Computed values

Li2RhO3 (Immm) | PBEsol+DMFT | largest lasting moment of a d shell in the paramagnet: 0.353 μB | largest instantaneous moment of a d shell: 1.364 μB | mass enhancement of the quasiparticles: 1.388
CrV$_{8}$ (I4/mmm) | PBEsol+SOC | density of states within about 0.2 eV of the Fermi level: 1.585 states/eV per atom
zinc-blende SeZn, zinc-blende starting geometry | GGA-PBEsol | energy of formation: -0.67 eV per atom [experiment: formation enthalpy = -163 kJ/mol (298 K)]
Ba$_{3}$Ir$_{4}$NaTa$_{4}$ (I4mm) | r²SCAN | density: 10.05 g/cm³ | mean distance to the nearest neighbour: 2.883 Å | lattice constant a: 6.389 Å | lattice constant c: 15.60 Å | mean distance from the Na site to its 14 nearest neighbours: 3.648 Å
OSiSr$_{3}$ (Imma), +1% equibiaxial strain in (100) | HSE | lattice constant a: 7.077 Å | lattice constant b: 10.18 Å | lattice constant c: 7.218 Å | density: 3.920 g/cm³ | mean distance to the nearest neighbour: 2.683 Å | shortest distance from Si to its first shell of neighbours: 3.183 Å
C$_{4}$MoNb$_{3}$ (R$\bar{3}$m) | GGA-PBEsol (remark: without LO-TO splitting) | top optical phonon: 667 cm⁻¹
Mn$_{2}$PbS$_{6}$ (P$\bar{3}$1m) | SevenNet-l3i5 (machine-learned potential) (remark: not the ground state; doubtful: it relaxed to a cell whose proportions differ from the given one's by over 8%) | elastic constant C44: 14.93 GPa | Poisson's ratio (Hill average): 0.366 | longitudinal speed of sound in a polycrystal: 3.867 km/s | transverse speed of sound in a polycrystal: 1.777 km/s | elastic Debye temperature: 214.2 K
FeCo5Ga2 (I4/mmm) | GGA-PBEsol | net moment: 1.11 μB per atom
CdMg$_{2}$S$_{2}$Se (R3m) | PET-OMAD-S (machine-learned potential) | shear modulus (Hill average): 15.94 GPa | Young's modulus (Hill average): 43.48 GPa | elastic constant C11: 76.17 GPa | elastic constant C12: 44.86 GPa | elastic constant C13: 38.57 GPa | elastic constant C33: 82.91 GPa
HIrS$_{2}$ (Pmn2$_{1}$) | evGW0@r2SCAN | computed smallest direct gap: 1.724 eV | median energy of the optical transitions: 4.748 eV
Cu2MnSiS3Se (Cm), at 5 GPa | HSE | longest distance from Se to its first shell of neighbours: 2.515 Å | change in volume: -5.815 %
BaVO3 (Cmmm) | HSE | energy of formation: -2.68 eV per atom
ordered Cd$_{0.4}$Zn$_{0.6}$S$_{0.6}$Te$_{0.4}$ (R3m), keeping the Mg$_{2}$Zn$_{3}$S$_{3}$Te$_{2}$ lattice | HSE | mean distance to the nearest neighbour: 2.434 Å | mean distance from the Cd site to its first shell of neighbours: 2.518 Å
MgZnW2O8 (P2) | GGA-PBEsol | transverse speed of sound in a polycrystal: 2.908 km/s | elastic Debye temperature: 436.4 K
FeH$_{6}$LiNa$_{2}$ (P$\bar{3}$m1), ↑↑↓ spin order | r²SCAN | largest spin moment on one atom: 1.113 μB | energy relative to the parallel start: 5.324 meV per Fe atom
C$_{7}$H$_{9}$N (Fdd2), 1.5 GPa | vdW-DF3-opt2 | volume: 8.0 Å³ per atom [experiment: C7H9N (Fdd2) at ambient pressure: volume = 9.48 Å³/atom (120 K, diffraction)]
CaCoOS (Cmc21) | r²SCAN | energy of formation: -1.90 eV per atom
Mg$_{4}$O$_{5}$Sr (C2/m), +4.5% equibiaxial strain in (001) | GGA-PBEsol | hole mass (harmonic mean over directions): 0.857 m_e | energy relative to the unstrained cell: 24.54 meV/atom | mean in-plane stress, positive in tension: 7.653 GPa
GeO$_{6}$ScTa (P4$_{2}$nm) | OFR2 | hole mass (harmonic mean over directions): 1.933 m_e
cyclododecasulfur (S), +0.8% equibiaxial strain in (010) | HSE12 | computed band gap: 3.56 eV [experiment: unstrained S (native sulfur, Fddd): band gap = 2.6 eV (approximate)]
rhombohedral O$_{3}$V$_{2}$, shear strain of +3.38% between the [0001] and [11$\bar{2}$0] directions | optB88-vdW | computed band gap: 0.00 eV [experiment: unstrained O3V2 (monoclinic, C2/c): optical gap = 0.66 eV (low-temperature insulating phase)]
Al$_{4}$N$_{2}$PSb (R3m) | vdW-DF-C09 | computed band gap: 0.00 eV
Ag$_{3}$Ni (P6$_{3}$/mmc) | EAM (force field) | shear modulus (Hill average): 35.07 GPa | Young's modulus (Hill average): 95.41 GPa | elastic constant C11: 174.1 GPa | elastic constant C12: 99.73 GPa | elastic constant C13: 76.37 GPa | elastic constant C33: 171.9 GPa
ordered ScTe$_{0.5}$S$_{0.5}$ (R3m), -1% equibiaxial strain in (10$\bar{1}$0) | r²SCAN | volume: 20.9 Å³ per atom
Au$_{4}$Mg$_{3}$ (Immm) | SevenNet-l3i5 (machine-learned potential) | lowest optical phonon at the zone centre (negative if imaginary): 42.40 cm⁻¹
SrMgSi (Pnma), +2% uniaxial strain along [100], other dimensions held | HSE | mean distance to the nearest neighbour: 2.947 Å | shortest distance from Mg to its first shell of neighbours: 2.784 Å | longest distance from Mg to its first shell of neighbours: 2.978 Å
CrF$_{6}$Ni (R$\bar{3}$) | r2SCAN+rVV10 | net moment: 0.00 μB per atom
ReRu$_{2}$Sb (Fm$\bar{3}$m), keeping the MnRu$_{2}$Sb lattice | HSE | computed band gap: 0.00 eV
BiO$_{8}$SbSc$_{2}$ (Cmmm) | r2SCAN+rVV10 | volume: 12.4 Å³ per atom
MgTiRh4Zn2 (P4/mmm), P4/mmm order with 67% unlike pairs | N12 | density of states within about 0.4 eV of the Fermi level: 0.429 states/eV per atom
K2NaSbO4 (I-4) | GGA-PBEsol | mean electron mass: 0.48 electron masses
BN (F$\bar{4}$3m), +2% equibiaxial strain in (111) | LDA | computed smallest direct gap: 8.384 eV [experiment: BN (hexagonal (h-BN), P63/mmc): smallest direct gap = 6.45 eV (film, doped, 300 K, photocurrent excitation spectroscopy)]